DFT results

With vdW-DF3-opt2, we obtain for a (110) thin film of PtLa (thickness: approx. 13 Å) a work function of 3.54 eV.

Calculations on a Fe2CoSe4(010) slab (#12) (5.2 Å thick layer) with BEEF-vdW yield a work function of 5.15 eV.

Calculations on a (101) film of Au2SiTe4 (about 10 Å thick (on the ordered crystal's own axes), with S for the outermost Te) with PBEsol yield a work function of 5.28 eV.

With LDA, we obtain for a CrTiC(11-20) slab (#160) (8.9 Å thick layer) a work function of 3.35 eV.

Calculations on a Zn4Cu5Ag(110) slab (#123) (8.3 Å thick layer) with r²SCAN (remark: doubtful: the cells may differ in a second way, such as a distortion that only some of them made, so their differences needn't come from the stated change) yield a work function of 4.51 eV.

Calculations on the (100) surface of YRh2As2 (P4/nmm) (4.2 Å film) with r²SCAN+SOC yield a work function of 4.32 eV.

Calculations on a WNb8(110) slab (#139) (20.8 Å thick layer) with r²SCAN+SOC yield a work function of 4.59 eV.

With r²SCAN+D3(BJ), we obtain for a 2D sheet of ruthenium monosulfide (#129) (1-layer-thick film) a work function of 4.79 eV.

With PBEsol, we obtain for a Pt3Co(110) slab (#123) (3.8 Å thick layer) a work function of 5.62 eV.

Calculations on a ZnCaP(110) slab (#12) (11.2 Å thick layer) with HSE06 (remark: doubtful) yield a work function of 3.73 eV.

Calculations on a Zn3Hf5(110) slab (#123) (9.0 Å thick layer) with HSE06 yield a work function of 4.29 eV.

With PBEsol, we obtain for the (11-20) surface of delafossite PdCoO2 (R-3m) (4.2 Å film) a work function of 4.59 eV. As measured, PdCoO2 (R-3m) has a work function of 7.8 eV (single crystal, (0001) face, scanning tunnelling microscopy).

Calculations on a Cu4Ca3Si2(010) slab (#12) (8.0 Å thick layer) with SG4 yield a work function of 3.60 eV.

With SOGGA, we obtain for a Ni3Ti5(110) slab (#123) (10.5 Å thick layer) a work function of 3.87 eV.

Calculations on an Al2AuMg8(001) slab (#71) (7.1 Å thick layer) with BEEF-vdW yield a work function of 4.08 eV.

With PBEsol, we obtain for the (001) surface of SrPtIn (P213) (3.5 Å film) a work function of 3.72 eV.

With r²SCAN, we obtain for a V3Ti5C2N2(010) slab (#8) (3.4 Å thick layer) (remark: doubtful: the cells may be in different spin or electronic states, so their differences needn't come from the stated change) a work function of 3.59 eV.

Calculations on an AlZn3(110) slab (#123) (7.8 Å thick layer) with r²SCAN+D3(BJ) yield a work function of 4.52 eV.

With SOGGA, we obtain for the (110) surface of TiWMoAl (F-43m) (8.8 Å film) a work function of 4.58 eV.

With HSE06, we obtain for a (110) thin film of AlNiPt2Co2 (thickness ≈ 8 Å, Cu substituted for the outermost Al) (remark: doubtful) a work function of 4.77 eV.

With HSE12s, we obtain for a PtCoFe(100) slab (#107) (6.7 Å thick layer) a work function of 4.05 eV.

Calculations on an Al4Ti2Hf(101) slab (#139) (4.1 Å thick layer) with PBEsol yield a work function of 4.40 eV.

With r²SCAN+D3(BJ)-ATM, we obtain for a BiLa3Se2(10-10) slab (#164) (15.2 Å thick layer) a work function of 2.93 eV.

With r²SCAN, we obtain for the (10-10) surface of CaZnSn (P63mc) (12.0 Å film) a work function of 4.21 eV.

With r²SCAN, we obtain for a 2D sheet of TaS5 (#11) (1-layer-thick film) (remark: doubtful) a work function of 4.93 eV.

With r²SCAN, we obtain for a neutral vanadium-on-Te antisite defect in a sheet of VHf2S4Te2 (27-atom supercell) (remark: doubtful) a work function of 5.11 eV.

Calculations on an ordered Ta0.2Nb0.8(001) slab (#87) (6.5 Å thick layer) with PBEsol yield a work function of 3.72 eV.

Calculations on an In2Pd3As(100) slab (#36) (5.8 Å thick layer) with BEEF-vdW (remark: doubtful: the cells may differ in a second way, such as a distortion that only some of them made, so their differences needn't come from the stated change) yield a work function of 4.57 eV.

Calculations on an Al2NiTa(110) slab (#123) (10.0 Å thick layer) with PBEsol yield a work function of 4.41 eV.

With LDA, we obtain for a (110) thin film of MgCa4Sr (ca. 8 Å thick, in the ordered crystal's own setting, outermost Ca sites occupied by La) a work function of 3.06 eV.

With r²SCAN, we obtain for a Rh2SrO6(11-20) slab (#162) (7.8 Å thick layer) a work function of 5.78 eV.

With r²SCAN, we obtain for the (110) surface of MgAu2Sn (Fm-3m) (7.1 Å film) a work function of 4.40 eV.